Computed values

| compound | space group | expt. | method | remark | result |
|---|---|---|---|---|---|
| CuAs2O6 | C2/c | - | r2SCAN+U | - | largest atomic moment 0.77 μB; magnetisation 0.00 T; lead of parallel spins over the best other order -2.7 meV per magnetic atom |
| Cr4Cu3Te8 | Imm2 | - | DFT (r2SCAN) | - | largest atomic moment 3.14 μB; magnetisation 0.37 T; size of the spin polarisation at Fermi level 37 %; lead of parallel spins over the best other order 16 meV per magnetic atom |
| Fe3GeTe2 | P63/mmc | ordered moment 1.625 μB (for Fe, saturation moment per Fe at 0 K), saturation moment per atom 0.7391 μB (2 K, vibrating-sample magnetometry) | DFT (r2SCAN) | the magnetic order is undecided | largest atomic moment 2.80 μB; magnetisation 0.68 T; size of the spin polarisation at Fermi level 28 %; lead of parallel spins over the best other order 4 meV per magnetic atom |
| NbTiO4 | Cmmm | - | DFT (r2SCAN) | - | largest atomic moment 0.29 μB; magnetisation 0.15 T; size of the spin polarisation at Fermi level 72 %; lead of parallel spins over the best other order 11 meV per magnetic atom |
| MgNiGe2O6 | R3 | - | DFT (r2SCAN) | the magnetic order is undecided | largest atomic moment 1.65 μB; magnetisation 0.24 T; lead of parallel spins over the best other order -3 meV per magnetic atom |
| 3R-FeAgO2 | - | - | r2SCAN+U | - | largest atomic moment 4.01 μB; magnetisation 0.00 T; lead of parallel spins over the best other order -12 meV per magnetic atom |
| Fe5B2 | C2/c | - | r2SCAN+rVV10 | - | largest atomic moment 2.54 μB; magnetisation 1.98 T; size of the spin polarisation at Fermi level 33 %; lead of parallel spins over the best other order 159 meV per magnetic atom |
| CaTlCs2Br6 | Fm-3m | - | r2SCAN+rVV10 | - | largest atomic moment 0.25 μB; magnetisation 0.00 T; lead of parallel spins over the best other order -14 meV per magnetic atom |
| MoBiO4 | P2_1/c | - | DFT (r2SCAN) | - | largest atomic moment 0.43 μB; magnetisation 0.14 T; lead of parallel spins over the best other order 1 meV per magnetic atom |
| PbFe3Mn2 | I4_1/amd | - | DFT (r2SCAN) | - | largest atomic moment 3.64 μB; magnetisation 2.04 T; size of the spin polarisation at Fermi level 29 %; lead of parallel spins over the best other order 71 meV per magnetic atom |
| Sn4Ti6Hf | R-3m | - | DFT (r2SCAN) | the magnetic order is undecided | largest atomic moment 0.70 μB; magnetisation 0.00 T; size of the spin polarisation at Fermi level 0.00 %; lead of parallel spins over the best other order -3 meV per magnetic atom |
| Nb2Ni4O9 | P-3c1 | - | r2SCAN+U | - | largest atomic moment 1.69 μB; magnetisation 0.00 T; lead of parallel spins over the best other order -9 meV per magnetic atom |
| Hf9W4Fe | P63/mmc | - | DFT (r2SCAN) | the magnetic order is undecided | largest atomic moment 1.29 μB; magnetisation 0.00 T; size of the spin polarisation at Fermi level 0.00 %; lead of parallel spins over the best other order -2 meV per magnetic atom |
| VZn2O4 | P4_122 | - | r2SCAN+rVV10 | the magnetic order is undecided | largest atomic moment 0.80 μB; magnetisation 0.16 T; lead of parallel spins over the best other order 0.0 meV per magnetic atom |
| Ti4LiO8 | Cm | - | DFT (r2SCAN) | the magnetic order is undecided | largest atomic moment 0.21 μB; magnetisation 0.08 T; size of the spin polarisation at Fermi level 99 %; lead of parallel spins over the best other order 8 meV per magnetic atom |
| MoCuO4-III | - | - | r2SCAN+U | - | largest atomic moment 0.72 μB; magnetisation 0.00 T; lead of parallel spins over the best other order -12 meV per magnetic atom |